First-principles data

compound; symmetry; system; functional; result; experiment
defect chalcopyrite HgAl2Se4; I-4; electrons; r2SCAN with spin–orbit coupling; "Seebeck coefficient α for a doping density of 1e+18/cm³ at room temperature -293 uV/K; Seebeck coefficient α for a doping density of 1e+19/cm³ at room temperature -121 uV/K; Seebeck coefficient α for a doping density of 1e+20/cm³ at room temperature -34 uV/K"; -
SrVO3; P4/mbm; -; r2SCAN+U; cell volume per atom 12 A^3/atom; SrVO3 (Pm-3m): volume = 11.35 Å³/atom (diffraction)